{"formula": "YHfC2", "sg": "R-3m", "xc": "PBEsol", "remark": "without LO-TO splitting", "ω_max(Γ) [cm⁻¹]": 596}
{"formula": "Ga2PSb", "sg": "P-4m2", "xc": "PBEsol", "remark": "without LO-TO splitting", "ω_max(Γ) [cm⁻¹]": 322}
{"formula": "ordered Ga0.5In0.5P0.5Sb0.5", "sg": "Pmm2", "xc": "PET-OMAD-S (machine-learned potential)", "remark": "without LO-TO splitting", "ω_max(Γ) [cm⁻¹]": 297}
{"formula": "δ-niobium nitride", "xc": "PBE", "remark": "without LO-TO splitting", "ω_max(Γ) [cm⁻¹]": 376}
{"formula": "BaHfAg2Sb4", "sg": "P4mm", "xc": "PET-OMAD-S (machine-learned potential)", "remark": "without LO-TO splitting", "ω_max(Γ) [cm⁻¹]": 153}
{"formula": "wurtzite BP", "sg": "P63mc", "measured": "BP (zinc blende, F-43m): highest zone-centre phonon = 794 cm⁻¹ (300 K, Raman scattering)", "xc": "MACE-MPA-0 (machine-learned potential)", "remark": "without LO-TO splitting", "ω_max(Γ) [cm⁻¹]": 510}
{"formula": "In4PO4I", "sg": "C2/m", "xc": "MACE-MPA-0 (machine-learned potential)", "remark": "without LO-TO splitting", "ω_max(Γ) [cm⁻¹]": 559}
{"formula": "ordered MgS0.5Se0.5", "sg": "R-3m", "case": "-2.4% biaxial strain parallel to (11-20)", "xc": "PBEsol", "remark": "without LO-TO splitting", "ω_max(Γ) [cm⁻¹]": 355}
{"formula": "TlPbI3", "sg": "Pm-3m", "xc": "MS2", "remark": "without LO-TO splitting", "ω_max(Γ) [cm⁻¹]": 82}
{"formula": "SnZr3S2Se6", "sg": "Pm", "xc": "GFN1-xTB (tight binding)", "remark": "doubtful: it relaxed to a cell whose proportions differ from the given one's by over 8%; without LO-TO splitting", "ω_max(Γ) [cm⁻¹]": 346}
{"formula": "PrRu3C2", "sg": "P6/mmm", "xc": "PET-OMat-S (machine-learned potential)", "remark": "without LO-TO splitting", "ω_max(Γ) [cm⁻¹]": 585}
{"formula": "SnSiO4", "sg": "P-3m1", "xc": "rigid-ion Morse (force field)", "remark": "without LO-TO splitting", "ω_max(Γ) [cm⁻¹]": 1100}
{"formula": "TiZr2SiO8", "sg": "Cmm2", "xc": "PBE", "remark": "without LO-TO splitting", "ω_max(Γ) [cm⁻¹]": 789}
{"formula": "Hf2Mo3SiCN3", "sg": "Imm2", "xc": "PET-MAD-S 1.6 (machine-learned potential)", "remark": "without LO-TO splitting", "ω_max(Γ) [cm⁻¹]": 671}
{"formula": "Y2Si3O9", "sg": "P63/mcm", "xc": "MACE-MPA-0 (machine-learned potential)", "remark": "without LO-TO splitting", "ω_max(Γ) [cm⁻¹]": 1036}
{"formula": "Ba2ZrSnO6", "sg": "P4/mmm", "xc": "SevenNet-0 (machine-learned potential)", "remark": "without LO-TO splitting", "ω_max(Γ) [cm⁻¹]": 669}